NbCrPt14 (P-1) by DFT (PBEsol) → mean density of states in a window of roughly ±0.4 eV centred on EF 1.035 states/eV per atom, near-EF spin polarization 16.28 %, largest atomic spin magnetic moment 2.212 μB
KCdCrBr6 (P312), +1% biaxial strain in the (0001) plane, other dimensions held by DFT-LDA → net spin moment 0.33 μB per atom
Mo3InO9 (P6mm), under uniaxial strain of +2.4% in the [0001] direction by PBEsol+DMFT → max. long-lived d moment (PM state) 0.297 μB, instantaneous d-shell moment (maximum over sites) 1.574 μB, mass enhancement factor 1.378
La2MoO6 (I-42m) by HSE06 hybrid DFT → calculated energy band gap 4.92 eV [measured: band gap 3.65 eV (powder, absorption edge from reflection spectrum)]
carbon dioxide (CO2) (P4_2/mnm) by HSE06+D3 → electron effective mass m* 0.71 m₀
MnP-type zirconium monotelluride by r2SCAN meta-GGA → largest Zr–ligand distance in the first coordination shell 3.246 Å
CdIn2SiO6 (R3) by GW (G0W0 from r2SCAN) → calculated energy band gap 2.80 eV
double perovskite LiLa2RuO6 by PBEsol+DMFT → max. long-lived d moment (PM state) 2.320 μB, instantaneous d-shell moment (maximum over sites) 2.645 μB